Simulation summary

rhombohedral ordered Sn₀.₂₅Ge₀.₇₅ (space group R3m), (11-20) facet, H-capped slab of thickness 4.2 Å | r²SCAN+D3(BJ)-ATM | valence band maximum below the vacuum level 5.12 eV
monoclinic Sb₆SSe₂Te₆ (space group Cm), sheet, 1 ML | HSE06@PBE (remark: doubtful) | valence band maximum below the vacuum level 5.00 eV
TaC (tantalum carbide), (110) film, ≈8-Å-thick layer | PW91 | workfunction 4.21 eV
orthorhombic WRuO₅ (space group Amm2) | CHGNet 0.3.0 (machine-learned potential) | bulk elastic modulus 170 GPa
cubic Ag₃Cd (space group Pm-3m) | r2SCAN (remark: doubtful) | average DOS within approximately ±0.4 eV of the Fermi level 0.246 states/eV per atom | ΔH_mix from the Fm-3m end members Cd and Ag -50.93 meV/atom
tetragonal AlCu₂Ti (space group P4mm), (110) facet, 6.2 Å thick layer | PBE | mean nearest-neighbor separation 2.503 angstrom | extent of the slab's atomic coordinates along the surface normal 4.371 angstrom | shortest interatomic distance 2.430 angstrom
orthorhombic Ru₂WZr₃Si₃ (space group Amm2), hafnium dopant on a zirconium site (site 1 of 2), Hf doping level: 16.7% | PBE | average DOS within approximately ±0.4 eV of the Fermi level 0.378 states/eV per atom
Ta3NbN4O4 (space group Cm), C substituting for N (next to 1 Nb and 1 Ta), 25% C | r2SCAN | net spin magnetic moment per cell 1 μB | largest local spin magnetic moment μ_spin 0.330 μB
wurtzite cadmium selenide (space group P6₃mc) | HSE06@PBE | calculated VBM–CBM gap 1.44 eV [expt.: band gap 1.7 eV (hexagonal)]
MgCdO2 (space group P4/mmm) | HSE06@PBE | calculated VBM–CBM gap 1.83 eV
CaHgBi (space group F-43m), Cd substituting for Hg, 1 in 8 | vdW-DF | average DOS within approximately ±0.4 eV of the Fermi level 0.534 states/eV per atom
ordered GaTe₀.₅S₀.₅, sheet | PBEsol (remark: doubtful) | conduction band minimum below the vacuum level 4.45 eV
Ta2Se (space group P4/nmm), (100) surface, 6.7 Å film | PBEsol | surface energy per unit area 2.14 J m⁻²
monoclinic Ga₆NP₂As₃ (space group Cm) | LDA | V/N 19.1 Å^3/atom
tetragonal SnMg₂SiN₄ (space group I-4), (100) facet, 4.7 Å thick layer | optB88-vdW (remark: doubtful: it includes the strain energy of another functional's geometry) | surface energy per unit area 1.72 J m⁻²
hexagonal zinc sulfide, (11-20) facet, 5.8 Å thick layer | HSE06@PBE | valence band maximum below the vacuum level 7.08 eV [expt.: ZnS (phase not stated): ionisation energy 7.5 eV (photothreshold)]
orthorhombic Ca₂PbO₄ (calcium plumbate) (space group Pbam) | PBE (remark: doubtful: it includes the strain energy of another functional's geometry) | E_form -2.20 eV per atom
tetragonal rutile vanadium dioxide, (100) facet, 11.5 Å thick layer | PBE | workfunction 5.78 eV [expt.: VO2 (P21/c): work function 4.81 eV]
rhombohedral HfSiC₂ (space group R3m), neutral silicon vacancy, vs. pure elements, 28 atoms/cell | PBEsol | ΔEf 7.07 eV
TaSn3Se8 (space group C2/m), sheet, 1 layer | LDA (remark: doubtful) | average DOS within approximately ±0.2 eV of the Fermi level 0.248 states/eV per atom
tetragonal ZnMnS₂ (space group P4/mmm) | LDA | V/N 14.9 Å^3/atom
InSb (indium antimonide) | PET-OMat-S (machine-learned potential) | V/N 36.5 Å^3/atom [expt.: volume 33.85 Å³/atom (diffraction)]
rhombohedral BiSnSbTe₄ (space group R3m) | LDA | calculated widest gap in the density of states around EF 0.235 eV | calculated E_LUMO − E_HOMO 0.235 eV
orthorhombic AlGa₂NP₂ (space group Imm2), (100) facet, 5.5 Å thick layer | revPBE | conduction band minimum below the vacuum level 4.60 eV
rhombohedral SnGeSeTe (space group R3m), (11-20) facet, 6.3 Å thick layer | MS2 (remark: doubtful: it includes the strain energy of another functional's geometry) | surface energy per unit area 0.40 J m⁻²
cubic Mn3Ga (space group Fm-3m), (110) surface, 4.0 Å film | LDA (remark: not the ground state; doubtful) | degree of spin polarisation around EF 6.42 % | largest local spin magnetic moment μ_spin 1.823 μB
monoclinic PdRuSi₂ (space group P2₁), (001) facet, 9.4 Å thick layer | PBE (remark: doubtful: it includes the strain energy of another functional's geometry) | surface energy per unit area 1.70 J m⁻²
chalcopyrite GaP₀.₅As₀.₅ | PBEsol | calculated Eg (direct) 1.097 eV [expt.: GaP0.5As0.5 (alloy, F-43m): smallest direct gap 2.04 eV (polycrystal, 1e+17 carriers per cm³, 300 K, electroreflectance)]
orthorhombic PbI₂ (lead iodide) (space group Cmce), sheet, 3 layers thick | LDA | direction-averaged hole mass mh (harmonic mean) 1.005 m₀
Ruddlesden-Popper strontium orthotitanate (space group I4/mmm), bismuth dopant on a titanium site, sublattice concentration 1/5 | PBEsol | net spin magnetic moment per cell 0.999 μB | largest local spin magnetic moment μ_spin 0.209 μB
tetragonal ZnGa₂O₄ (zinc gallate) (space group I4₁/amd), gold dopant on a zinc site, sublattice concentration 1/4 | PBEsol | unit-cell edge length a 5.945 angstrom | length of lattice vector c 8.480 angstrom | mean dopant–neighbour distance over the 4 closest atoms 2.133 angstrom | per-atom volume change ΔV/V0 2.929 %
LiSbSn2O6 (space group R3), In substituting for Sn (site 1 of 2), 1 in 6 | rev-vdW-DF2 | calculated E_LUMO − E_HOMO 0.000 eV